Computed values

- copper gallium oxide (P3m1), -1% biaxial strain in the (0001) plane: PBE+D3(BJ) magnetic moment 0.03 μB per atom
- ordered Ga<sub>0.5</sub>Al<sub>0.5</sub>As<sub>0.5</sub>Sb<sub>0.5</sub> (Pmm2), on the lattice of GaAlPSb: GGA-PBEsol theoretical smallest direct gap 0.387 eV
- Mg3Zn5O8 (Pm), -1% uniaxial strain along [001]: r2SCAN meta-GGA hole mass (harmonic mean over directions) 0.969 m_e, energy relative to the unstrained cell 0.448 meV/atom, uniaxial stress, positive in tension -1.157 GPa
- beta-Sn (I41/amd), -1.5% biaxial strain in the (001) plane: CHGNet 0.3.0 (machine-learned potential) volume 29.9 Å³ per atom; vs observed: unstrained Sn (I41/amd): volume 27.06 Å³/atom (298 K, diffraction)
- PtHfS<sub>2</sub>Se<sub>2</sub> (Imm2): GGA-PBEsol volume 21.3 Å³ per atom
- Sc<sub>4</sub>YN<sub>5</sub> (I4/mmm): AM05 volume 11.9 Å³ per atom
- Al<sub>2</sub>Ga (P-3m1), -1.2% biaxial strain in the (0001) plane: GGA-PBEsol (remark: doubtful: the k-mesh, or the interpolation on it, may be too coarse) mean in-plane stress, positive in tension -2.284 GPa
- ordered Ba<sub>0.5</sub>Sr<sub>0.5</sub>Zr<sub>0.5</sub>Hf<sub>0.5</sub>O<sub>3</sub> (Pmmm): SevenNet-0 (machine-learned potential) formation energy -3.33 eV per atom
- ZrAs (Fm-3m), +1.5% biaxial strain in the (001) plane: GGA-PBEsol volume 20.3 Å³ per atom; vs observed: unstrained ZrAs (P63/mmc): volume 20.16 Å³/atom (diffraction)
- Ga<sub>2</sub>InAs<sub>3</sub> (C222): GGA-PBEsol density 5.420 g/cm³, mean distance to the nearest neighbour 2.489 Å, lattice constant a 5.799 Å, lattice constant b 17.40 Å, lattice constant c 5.817 Å
- α-quartz silica (P3<sub>1</sub>21), +1.5% biaxial strain in the (0001) plane: HSE06@PBE theoretical band gap 7.59 eV; vs observed: unstrained SiO2 (quartz, P3121): band gap 9.0 eV (approximate)
- PbHfH6 (R-3m): PET-OMat-S (machine-learned potential) formation energy 0.12 eV per atom